First-principles data

Ag2Pt4Mg2B (I4/mmm, No. 139)
functional: vdW-DF2
volume: 17.0 Å³ per atom

ScInSe3 (P21/m)
functional: optB88-vdW
volume: 28.0 Å³ per atom

CdAg2SiSe2S2 (Pc, No. 7)
functional: DFT-r2SCAN
formation energy: -0.52 eV per atom

MnO (P63mc, No. 186), lattice fixed to that of CdO
functional: MACE-MPA-0 (machine-learned potential)
remark: without LO-TO splitting
highest zone-center phonon frequency: 281 cm⁻¹
experiment: unstrained MnO (rock salt, paramagnetic, Fm-3m): highest zone-centre phonon 267.8 cm⁻¹ (single crystal, 300 K, inelastic neutron scattering)

Ge3Te4 (R-3m, No. 166), lattice fixed to that of Sn3Te4
functional: HSE03
density of states within about 0.2 eV of the Fermi level: 0.452 states/eV per atom

AlB2 (P6/mmm, No. 191), uniaxial strain ε = +1.2% along [11-20]
functional: DFT-HSE06
lowest optical phonon at the zone centre (negative if imaginary): 285.3 cm⁻¹

InAl3As4 (Pmm2), on the lattice of InAl3P4
functional: DFT-r2SCAN
remark: without LO-TO splitting
highest zone-center phonon frequency: 423 cm⁻¹

In2Zn2O5 (R3m, No. 160)
functional: MACE-MPA-0 (machine-learned potential)
bulk modulus: 134 GPa